Calculated properties

AlC₆ [P6/mmm] by PET-OMat-S (machine-learned potential) (remark: doubtful: it relaxed to a cell whose proportions differ from the given one's by over 8%) -> volume per atom 17 A^3/atom
HgTe [F-43m] by r2SCAN -> volume per atom 36 A^3/atom [lab value: volume 33.85 Å³/atom (diffraction)]
W₃MoSSe₇ [P3m1] by PBE+D3(BJ) -> volume per atom 19 A^3/atom
Pt₂Pd₂GeSi₃ [Pm] by PBEsol -> volume per atom 15 A^3/atom
Hf₂Nb₂TiC₅ [I4mm], P = 4 GPa by PBEsol -> volume per atom 11 A^3/atom
BaN2 [C2/c] by PET-OMat-S (machine-learned potential) -> volume per atom 19 A^3/atom [lab value: volume 18.37 Å³/atom (295 K, diffraction)]
PdCoOSe [R3m] by vdW-DF-C09 -> volume per atom 14 A^3/atom
MgCdZn₂Si₂O₈ [C2], (010) biaxial strain, ε = -0.5% by MACE-MPA-0 (machine-learned potential) -> volume per atom 12 A^3/atom
corundum-type In₂S₃, (0001) biaxial strain, ε = +0.8% by PBE -> volume per atom 23 A^3/atom [lab value: unstrained In2S3 (R-3c): volume 21.83 Å³/atom (diffraction)]
HgZnTe₂ [P3m1], (0001) biaxial strain, ε = -1.5% by LDA -> volume per atom 30 A^3/atom
Ta2NbVO10 [Pm], -2.4% biaxial strain in the (001) plane by PET-OMat-S (machine-learned potential) -> volume per atom 14 A^3/atom
LaGeAs [I-4m2] by MACE-MPA-0 (machine-learned potential) -> volume per atom 24 A^3/atom
RhAuBi₄ [I422] by PBEsol -> volume per atom 24 A^3/atom
W3MoS2Te6 [Pm], at 4 GPa by vdW-DF-cx -> volume per atom 22 A^3/atom
Ir₈GeSi₇ [R3] by MACE-MPA-0 (machine-learned potential) -> volume per atom 13 A^3/atom
CdP₄ [P2₁/c], ε_[001] = +0.75%, uniaxial by SevenNet-0 (machine-learned potential) -> volume per atom 21 A^3/atom [lab value: unstrained CdP4 (P21/c): volume 20.67 Å³/atom (diffraction)]
Ba₃HfNb₂O₉ [P4/mmm] by MACE-MPA-0 (machine-learned potential) -> volume per atom 15 A^3/atom
C15 ZrZn₂ [Fd-3m], ε_[001] = -1%, uniaxial by PET-OMat-S (machine-learned potential) -> volume per atom 17 A^3/atom [lab value: unstrained ZrZn2 (Fd-3m): volume 16.86 Å³/atom (diffraction)]
Sc₃InAlN₅ [R3m], ε_[1-100] = -1%, uniaxial by PET-OMat-S (machine-learned potential) -> volume per atom 11 A^3/atom
InGaP₂ [P3m1] by RPBE -> volume per atom 24 A^3/atom
NbS₂Cl₂ [C2/m], ε_[100] = -0.8%, uniaxial by LDA -> volume per atom 20 A^3/atom [lab value: unstrained NbS2Cl2 (C2/m): volume 21.75 Å³/atom (diffraction)]
Ta3BiN4O4 [Cm] by PBEsol -> volume per atom 14 A^3/atom
TaW2N3 [Amm2] by MACE-MPA-0 (machine-learned potential) -> volume per atom 10 A^3/atom
4H-ZnS, P63mc configuration 2 prior to optimization by MACE-MPA-0 (machine-learned potential) -> volume per atom 20 A^3/atom [lab value: volume 19.81 Å³/atom (4-layer polytype, diffraction)]